Simulation summary

marcasite FeS2, -1.6% uniaxial strain along [001] by LDA -> atomic volume 12.7 A^3/atom; vs lab value: unstrained FeS2 (Pnnm): volume 13.61 Å³/atom (diffraction)
Al2BiO6Ru (R3, rhombohedral) by PBEsol -> formation energy from the elements -1.95 eV per atom
Ga2SeS, sheet, +2% uniaxial strain along a shortest lattice vector, other dimensions held by revTPSS -> theoretical energy gap 1.98 eV
Co3Fe4Ni (Im-3m, cubic), +2% uniaxial strain along [111], other dimensions held by PBE -> net spin moment 2.12 μ_B/atom
BrPSn (P3m1, trigonal) by rVV10 (remark: without LO-TO splitting) -> highest optical phonon frequency at Γ 289 1/cm
ordered Sb2S1.5Se0.5Te, two-dimensional crystal by PBEsol (remark: doubtful) -> ionization energy 5.19 eV
NTi, +2.25% biaxial strain in the (001) plane by GFN1-xTB (tight binding) -> elastic strain energy 11.12 meV per atom, mean biaxial stress (tension positive) 7.886 GPa
Hf3SnO8 (P-4m2), on the lattice of Hf3TiO8 by PBE -> nearest-neighbor distance averaged over all atoms 2.049 Å, mean distance between the tin site and the 4 closest atoms 2.054 Å
MgCd2ZnS4 (P3m1), +1.5% biaxial strain in the (0001) plane by LDA -> theoretical minimum direct band gap 1.345 eV
1T-FeCl2 (P-3m1), -3% biaxial strain in the (0001) plane, other dimensions held by rev-vdW-DF2 -> nearest-neighbor distance averaged over all atoms 2.424 Å, smallest first-neighbour distance of chlorine 2.424 Å, maximum first-shell Cl–neighbour separation r_max 2.424 Å
Cd2ClSb (R3m, rhombohedral) by PBEsol -> atomic volume 32.3 A^3/atom
HgNaP (P6_3mc, hexagonal) by PBEsol -> lowest ω_opt(Γ) (< 0 if imaginary) 15.94 1/cm
ordered GaTe0.5Se0.5 (R3m, rhombohedral) by rVV10 -> G_Hill 16.68 GPa, polycrystalline Young's modulus (Hill) 41.96 GPa, C11 74.36 GPa, C12 20.13 GPa, C13 13.25 GPa
CNNbW (Fdd2, orthorhombic) by PBE (remark: doubtful: it includes the strain energy of another functional's geometry) -> formation energy from the elements -0.68 eV per atom
YSc2N3 (P2/m) by PET-OMAD-S (machine-learned potential) -> G_Hill 143.2 GPa, polycrystalline Young's modulus (Hill) 342.1 GPa, Poisson's ratio (Voigt–Reuss–Hill average) 0.195, aggregate compressional wave velocity VP 8.694 km s⁻¹, transverse acoustic velocity vT in polycrystalline form 5.352 km s⁻¹, elastic Debye temperature θD 763.1 K
IrCu6Al (R-3m), -3% biaxial strain in the (0001) plane by MACE-MPA-0 (machine-learned potential) -> atomic volume 12.2 A^3/atom
cubic O3SrZr by r²SCAN -> atomic volume 14.3 A^3/atom; vs lab value: O3SrZr (Pnma): volume 13.79 Å³/atom (diffraction)
Ba2O6PbZr (P4/mmm, tetragonal), on the lattice of Ba2ZrTiO6 by PBE -> nearest-neighbor distance averaged over all atoms 2.220 Å, mean distance between the lead site and the 6 closest atoms 2.092 Å
MoP (P-6m2, hexagonal), +2.4% biaxial strain in the (0001) plane by PBEsol -> a-axis lattice constant 3.285 Å, c 3.128 Å, density 7.210 g/cm³, nearest-neighbor distance averaged over all atoms 2.458 Å, smallest first-neighbour distance of molybdenum 2.458 Å, maximum first-shell Mo–neighbour separation r_max 2.458 Å; vs lab value: unstrained MoP (P-6m2): density 7.34 g/cm³; unstrained MoP (WC type, P-6m2): a = 3.23, c = 3.2 Å
B4Co3Fe5 (Cm, monoclinic) by MACE-MPA-0 (machine-learned potential) (remark: without LO-TO splitting) -> highest optical phonon frequency at Γ 534 1/cm
Mg2O4V (I4_1/amd, tetragonal) by PBE+U -> atomic volume 10.7 A^3/atom
O6Sn2SrZn (R3, rhombohedral), on the lattice of ZnCdSn2O6 by PBEsol -> me* 0.25 m_e
Al2AsBi (R3m) by PET-OMat-S (machine-learned potential) -> atomic volume 28.3 A^3/atom
ordered Ge0.5Si2.5N4 (Pm, monoclinic), +1.5% uniaxial strain along [010] by GFN1-xTB (tight binding) -> elastic strain energy 2.483 meV per atom, σ (uniaxial, tension positive) 4.559 GPa